PBE+D3(BJ) predicts that 3R-GaSe (+1% (0001) biaxial strain) has a strain perpendicular to the (0001) plane of -0.675 %.
PET-OMat-S (machine-learned potential) predicts that CsCl-type FeSi has a ΔE_f of -0.49 eV per atom. Experimentally, FeSi (P213) has a formation enthalpy of -80.39 kJ/mol (298 K, calorimetry by Körber and Oelsen).
SevenNet-0 (machine-learned potential) gives CdSnO2 in P4/nmm (remark: doubtful: it includes the strain energy of another functional's geometry) a ΔE_f of -0.99 eV per atom.
PBE+U predicts that Ni6ZnO8 in P-1 has a volume of 13.1 Å^3/atom.
DFT-PBE predicts that cubic double perovskite Ba2ScTaO6 has a volume of 14.3 Å^3/atom.
Stillinger-Weber (force field) gives Hg2SSe in P-4m2 (+1% uniaxial strain along [001]) (remark: without LO-TO splitting) a highest phonon wavenumber at q = 0 (without LO–TO splitting) of 337 cm-1.
DFT (LDA) gives beta-tin Si in I41/amd a volume of 14.9 Å^3/atom. In experiments on Si (Fd-3m), the volume is 20.02 Å³/atom (300 K, diffraction).
r2SCAN+rVV10 predicts that CrF2 in P21/c (+2.4% biaxial (100) strain at constant perpendicular cell length) has a largest on-site spin moment of 3.110 μ_B, an E_strain of 7.948 meV per atom and a mean in-plane stress (negative in compression) of 3.989 GPa. In the lab, unstrained CrF2 (distorted rutile, P21/c) shows an ordered moment of 3.96 μB (for Cr).
DFT (r2SCAN) predicts that Ru2CoNiSi8 in Cm (-1% uniaxial strain along [001]) has a unit cell dimension a of 12.51 Å, a lattice parameter b of 3.765 Å, a unit-cell parameter c of 6.904 Å, a theoretical density of 5.580 g/cm³, an average distance from each atom to its closest neighbor of 2.300 Å and a minimum first-shell distance around Ni of 2.275 Å.
r2SCAN+rVV10 predicts that cinnabar HgTe has a calculated E_g^dir of 0.871 eV. In experiments on HgTe (F-43m), the band gap is 0.0 eV (300 K).
DFT-PBE predicts that Zr3Cr3Si5Sn in Immm has a unit cell dimension a of 5.264 Å, a lattice parameter b of 8.171 Å and a unit-cell parameter c of 17.49 Å.
PBE+U gives KBaCoO3 in Cmce a net magnetization of 0.00 μ_B/atom.
optB88-vdW predicts that ZrHfS4 in R-3m (remark: doubtful: the gap is so narrow that the bands may be crossed or inverted) has a calculated E_g^dir of 0.085 eV.
DFT-PBE predicts that HoV4FeSn7 in Imm2 has a volume of 19.7 Å^3/atom.
DFT-PBEsol predicts that ZrTiO4 in I-4m2 (on the lattice of HfZrO4) (remark: without LO-TO splitting) has a highest phonon wavenumber at q = 0 (without LO–TO splitting) of 563 cm-1. As measured, unstrained ZrTiO4 (zirconium titanate, Zr/Ti disordered, Pbcn) has a highest zone-centre phonon of 790 cm⁻¹ (powder, Raman spectroscopy).
DFT (r2SCAN) gives PbCdSSe in Pmm2 a unit cell dimension a of 4.342 Å, a lattice parameter b of 4.560 Å, a unit-cell parameter c of 6.487 Å, a theoretical density of 5.568 g/cm³ and an average distance from each atom to its closest neighbor of 2.669 Å.